Simulation summary

When α-TiAu (uniaxial strain ε = +0.8% along [001]) is calculated with vdW-DF, the calculated band gap is 0.0 eV.

We ran PBEsol on Tl2NbBr2I4 (space group I4/mmm) (in the Cs2NbBr2I4 lattice) and found that its calculated band gap is 0.0 eV.

When BaPdRhGe2 (space group F222) (at 1 GPa) is calculated with r2SCAN, the calculated band gap is 0.0 eV.

When L10 CoNi (space group P4/mmm) (optimized from a Cmmm geometry) is calculated with PBEsol, the calculated band gap is 0.0 eV.

When ZnMg4SeTe4 (space group Imm2) is calculated with HSE06, the calculated band gap is 2.7 eV.

We ran r2SCAN on Na3VTe4 (space group I-43m) and found that its calculated band gap is 0.3 eV.

When Ni3O8 (space group R-3) is calculated with r2SCAN, the calculated band gap is 0.0 eV.

We ran LDA on CSe2 (space group Cmce) and found that its calculated band gap is 2.3 eV.

When Ca3Ti2O7 (space group Cmc21) (+1.5% biaxial strain in the (001) plane) is calculated with AK13, the calculated band gap is 2.8 eV. Experimentally, unstrained Ca3Ti2O7 (Cmc21) has a band gap of 3.94 eV (single crystal, 300 K, optical absorption).

We ran LDA on CaMgNiGa2 (space group P4/mmm) (3 GPa) and found that its calculated band gap is 0.0 eV.

We ran r2SCAN on Ta8Hg (space group I4/mmm) (uniaxial strain ε = +1.6% along [110]) and found that its calculated band gap is 0.0 eV.

When Ti5WMn4 (space group P4/mmm) (at 12 GPa) is calculated with HSE06, the calculated band gap is 0.0 eV.

When NbFe2Pd8 (space group C2/m) is calculated with PBEsol+DMFT, the calculated band gap is 0.0 eV.

We ran HSE06 on CaCdTi4O8 (space group Amm2) (remark: doubtful) and found that its calculated band gap is 0.9 eV.

When Hf5Ti3Mo6 (space group Pm) is calculated with HSE12s, the calculated band gap is 0.0 eV.

We ran HSEsol on Ga2SbNAs2 (space group P3m1) and found that its calculated band gap is 0.0 eV.

We ran LDA on FeC6Ge2N6 (space group P-3) (in the FeC6Sn2N6 lattice) and found that its calculated band gap is 3.6 eV.

When thallium arsenic selenide (space group R3m) (uniaxial strain ε = +0.75% along [1-100]) is calculated with GW (G0W0 from PBEsol), the calculated band gap is 0.7 eV. In the lab, unstrained Tl3AsSe3 (R3m) shows a band gap of 1.3 eV.

We ran M06-SX on wolframite-type nickel(II) molybdate and found that its calculated band gap is 3.8 eV. In experiments on NiMoO4 (P2/c), the band gap is 1.7 eV (polycrystal, 295 K, optical reflectance edge).

When Ca2MgPt4Ge3 (space group P-4m2) (biaxial ε∥ = -2%, (110) plane) is calculated with HISS, the calculated band gap is 0.0 eV.

When AuIn2SnBi (space group P3m1) (+3% biaxial strain in the (0001) plane) is calculated with r2SCAN, the calculated band gap is 0.0 eV.

When C18H12N2S2 (space group P-1) (8 GPa) is calculated with HSE06+D3(BJ), the calculated band gap is 0.0 eV.

When ZrTaSn2S8 (space group P2/m) (biaxial ε∥ = +2.4%, (100) plane) is calculated with HSE06+D3(BJ), the calculated band gap is 0.0 eV.

We ran r²SCAN+D3(BJ) on C6H20Cl2N2O10 (space group C2/c) (3 GPa) and found that its calculated band gap is 6.6 eV.